First-principles data

According to r2SCAN meta-GGA, double perovskite LiLa$_2$TaO$_6$ has a G-modulus of 57 GPa and a Young modulus of 145 GPa. According to HSE06 hybrid DFT, magnesium metavanadate (C2/m) has a calculated band-gap energy of 4.04 eV. At the r²SCAN+rVV10 level, Hg$_2$AuGaTe$_4$ (I$\bar{4}$2m) shows a G-modulus of 16 GPa and a Young modulus of 43 GPa. At the r2SCAN meta-GGA level, LaNbSn$_2$ (Pmmm) shows a formation energy from the elements of -0.53 eV/atom. According to r2SCAN meta-GGA, BaLa2SnTe2 (Cmcm) has a magnetization M of 0.00 μ_B/atom. Experiment gives Ge (Fd-3m) a volume of 22.64 Å³/atom (298 K, diffraction). According to r2SCAN meta-GGA, germanium (R$\bar{3}$c) has a volume of 20.8 Å³ per atom. According to r²SCAN+U, Fe$_3$ScO$_6$ (Ia$\bar{3}$) has a G-modulus of 81 GPa and a Young modulus of 214 GPa. According to r²SCAN+rVV10, In2Ge2S3 (P2221) has a formation energy from the elements of -0.35 eV/atom. According to r²SCAN+rVV10, CaMg$_4$Te$_5$ (P6$_3$/mmc) has a density of 4.74 g cm⁻³, a signed distance to the hull of all other phases (positive above) of 32 meV/atom and an E$_{coh}$ per atom of 3.38 eV/atom. According to r2SCAN meta-GGA, LiMgH$_3$ (R$\bar{3}$) has a density of 1.19 g cm⁻³, a signed distance to the hull of all other phases (positive above) of 19 meV/atom and an E$_{coh}$ per atom of 2.39 eV/atom. At the DFT (PBEsol) level, KCo$_2$N$_2$ (I4/mcm) shows a volume of 16.7 Å³ per atom. According to vdW-DF-cx, CdC$_2$Br$_2$ (P$\bar{3}$m1) has a magnetization M of 0.00 μ_B/atom. According to r2SCAN meta-GGA, ScOsO$_4$ (P2/c) has a magnetization M of 0.00 μ_B/atom. According to r2SCAN meta-GGA, V$_4$MoS$_4$ (I4/m) has a largest atomic magnetic moment of 1.18 Bohr magnetons, a magnetic polarization J of 0.00 T, a magnitude of the spin polarization at the Fermi level of 0.00 % and an energy by which FM order is favored over the best competing order of -45.6 meV per magnetic atom. At the HSE06 hybrid DFT level, CdInSbTe (R3m) shows a calculated band-gap energy of 0.82 eV. At the r²SCAN+DMFT at 600 K level, MgV$_2$Se$_3$ (P$\bar{6}$m2) shows a DMFT fractional weight of one magnetic ion species in the states at the poorer gap edge of 88 %. According to r2SCAN meta-GGA, A-lanthanum(III) oxide has a magnetization M of 0.00 μ_B/atom. At the r²SCAN+U level, Li$_2$V$_3$O$_5$ (P$\bar{1}$) shows a G-modulus of 103 GPa and a Young modulus of 252 GPa. At the r2SCAN meta-GGA level, Ir$_3$O$_5$ (Pmn2$_1$) shows a density of 12.03 g cm⁻³, a signed distance to the hull of all other phases (positive above) of 177 meV/atom, an E$_{coh}$ per atom of 5.16 eV/atom and an electronic density of states at the Fermi level N(E$_F$) of 0.44 per eV per atom. At the the relaxation of a second structure type (r²SCAN) level, NaCaP (P4/nmm) shows a DFT bandgap difference (half-Heusler minus original structure) of 0.42 eV and a [V(half-Heusler) − V(initial)]/V(initial) of 12.4 %. At the r2SCAN meta-GGA level, BaB$_8$ (Im$\bar{3}$m) shows a density of 3.67 g cm⁻³, an E$_{coh}$ per atom of 6.03 eV/atom and an electronic density of states at the Fermi level N(E$_F$) of 0.12 per eV per atom. According to r²SCAN+U, SnV$_2$O$_5$ (Cmcm) has a largest atomic magnetic moment of 1.47 Bohr magnetons, a magnetic polarization J of 0.00 T and an energy by which FM order is favored over the best competing order of -12 meV per magnetic atom. According to r²SCAN+rVV10, NbPTe$_3$Se (Cmmm) has a density of 5.96 g cm⁻³, a signed distance to the hull of all other phases (positive above) of 168 meV/atom, an E$_{coh}$ per atom of 3.70 eV/atom and an electronic density of states at the Fermi level N(E$_F$) of 0.43 per eV per atom. At the HSE06 hybrid DFT level, barium sulphate (P4$_2$/mcm) shows a calculated smallest direct gap of 6.38 eV and a calculated E$_g$ (with SOC) of 6.14 eV. At the r2SCAN meta-GGA level, Hf$_2$Ni$_9$Ge (P4/mmm) shows a bulk elastic modulus of 202 GPa. According to r2SCAN meta-GGA, Hf$_3$O$_4$H$_4$ (Pmmn) has a bulk elastic modulus of 165 GPa. According to r2SCAN meta-GGA, Ti$_3$Mn$_4$AlH (Pmmm) has a volume of 13.4 Å³ per atom. According to RPBE against the same mixture relaxed again, sodium beryllate (Ibam) (compare: mixture) has a RPBE reaction energy for formation from the competing phases of 23 meV/atom. At the r2SCAN meta-GGA level, AgCuPdO$_2$ (C2/m) shows a magnetization M of 0.00 μ_B/atom. At the r2SCAN meta-GGA level, HgTi$_2$Te$_4$ (Fd$\bar{3}$m) shows a density of 6.41 g cm⁻³, a signed distance to the hull of all other phases (positive above) of 78 meV/atom, an E$_{coh}$ per atom of 3.33 eV/atom and an electronic density of states at the Fermi level N(E$_F$) of 0.41 per eV per atom. At the r²SCAN+rVV10 level, Al2GeSiTe6 (Cm) shows a magnetization M of 0.00 μ_B/atom. According to r²SCAN+U, Fe$_3$GaO$_6$ (Pna2$_1$) has a G-modulus of 75 GPa and a Young modulus of 199 GPa.